[DFT-PBE] Lu2WRu3 (P-3m1): total magnetic moment per atom = 0.00 Bohr magnetons per atom
[r2SCAN+rVV10] NaTl2SbTe4 (I-42m): average volume per atom = 33.5 Å^3/atom
[PBEsol+DMFT at 600 K with a fixed double counting, paramagnetic] Zr3Cr4Ge4 (I4/mmm), double counting: fixed, kelvin: 600: calculated paramagnetic-phase band gap from dynamical mean-field theory = 0.0 eV, DMFT mass enhancement = 2.2, Sommerfeld coefficient γ per formula unit from DMFT = 94.6 mJ/(mol K²), largest persistent on-site moment along one axis in the paramagnetic DMFT solution = 1.2 Bohr magnetons, largest single-axis instantaneous local moment from dynamical mean-field theory = 2.34 Bohr magnetons
[DFT (r2SCAN)] SrAlGeH (P3m1), element: H: energy above hull after full H removal = -2 meV/atom
[DFT (r2SCAN)] CeLu2Si2C (P4/mmm): average volume per atom = 20.8 Å^3/atom
[DFT (r2SCAN)] KLaTi2O6 (R3): average volume per atom = 12.0 Å^3/atom
[hybrid DFT (HSE06)] SrYbHf2O6 (R3): calculated energy gap = 2.16 eV
[DFT (r2SCAN)] K2MgCdBr6 (Pmn2_1): density = 3.90 g/cm^3, energy above the convex hull of competing phases = 2 meV/atom, atomization energy per atom = 2.89 eV/atom
[PBEsol+DMFT at 600 K] rutile MoO2 (P4_2/mnm): proportion of states on the magnetic ions at the poorer edge of the DMFT band gap, defined as 0 if the gap is absent or set by a broad band = 0.0 %
[DFT-PBE] Mn3FeB4 (Pm): total magnetic moment per atom = 0.89 Bohr magnetons per atom
[DFT-PBE] Li3LaSb2 (P-3m1): density = 4.82 g/cm^3, energy above the convex hull of competing phases = -37 meV/atom, atomization energy per atom = 3.30 eV/atom
[r2SCAN+rVV10] RbAu2Br7 (C2): density = 5.04 g/cm^3, atomization energy per atom = 2.40 eV/atom
[r2SCAN+rVV10] La2CuTcO6 (P2_1/c): largest atom-resolved magnetic moment = 1.57 Bohr magnetons, magnetisation μ_0M = 0.00 T, energy advantage of parallel spin alignment over the best alternative arrangement = -121 meV per magnetic atom
[r2SCAN+U] Cr3VO6 (R3): shear modulus G = 99 GPa, elastic modulus (E) = 259 GPa
[DFT (LDA)] Cs2HfF6 (R-3): density = 5.42 g/cm^3
[r2SCAN+rVV10] La2SbI2 (R-3m): density = 5.55 g/cm^3, energy above the convex hull of competing phases = -33 meV/atom, atomization energy per atom = 4.48 eV/atom, total density of states (TDOS) at E_F = 0.36 per eV per atom
[DFT-PBE] Gd3ScS6 (Pmn21): formation energy = -2.03 eV/atom
[DFT (r2SCAN)] NaCuS (P4/nmm): average volume per atom = 16.6 Å^3/atom
[r2SCAN+rVV10] BeHF (Cmce): density = 1.56 g/cm^3, atomization energy per atom = 4.10 eV/atom
[DFT (r2SCAN)] LiLu3Co2C3 (Cccm): total magnetic moment per atom = 0.00 Bohr magnetons per atom
[r2SCAN+rVV10] VP2O7 (Fdd2): average volume per atom = 12.5 Å^3/atom; vs experimental value: VP2O7 (P21): volume = 12.38 Å³/atom (diffraction)
[DFT (r2SCAN)] K2Cu2ThS4 (C2/m): calculated energy gap = 1.29 eV; vs experimental value: optical gap = 2.17 eV (at an unstated temperature, by optical spectroscopy)
[hybrid DFT (HSE06)] K2PtF6 (P-3m1): calculated energy gap = 4.86 eV
[DFT (r2SCAN)] Zr2CN (R-3m): density = 6.88 g/cm^3, atomization energy per atom = 7.47 eV/atom, total density of states (TDOS) at E_F = 0.25 per eV per atom